Calculated properties

[r²SCAN] Mg5AgGa2 (Pbam): volume = 19 A^3/atom
[r²SCAN] MoTa (Cmmm, no. 65): volume = 17 A^3/atom
[r²SCAN] Ru₃MnCu₃CaO₁₂ (R-3, no. 148): volume = 10 A^3/atom
[r²SCAN] In₂Tm₁₃ (C2/m, no. 12): volume = 29 A^3/atom
[r²SCAN] In2GeTe (I-42d): volume = 33 A^3/atom
[r²SCAN] scandium (Fm-3m, no. 225): volume = 26 A^3/atom; vs experiment: volume = 23.41 Å³/atom (diffraction)
[r²SCAN] Ni₁₂Gd₆Si₄H (Im-3m, no. 229): volume = 15 A^3/atom
[r²SCAN] Zr₂HfO (C2/c, no. 15): volume = 18 A^3/atom
[r²SCAN+rVV10] Sn₁₅Cd₁₆CuAs₂₄P₈ (P1, no. 1): volume = 27 A^3/atom
[r²SCAN] Ho2Hg3Pb3 (Pmmm): volume = 25 A^3/atom
[r²SCAN] GaSr₃O (Pm-3m, no. 221): volume = 27 A^3/atom
[r²SCAN+rVV10] CsYS2 (R-3m): volume = 29 A^3/atom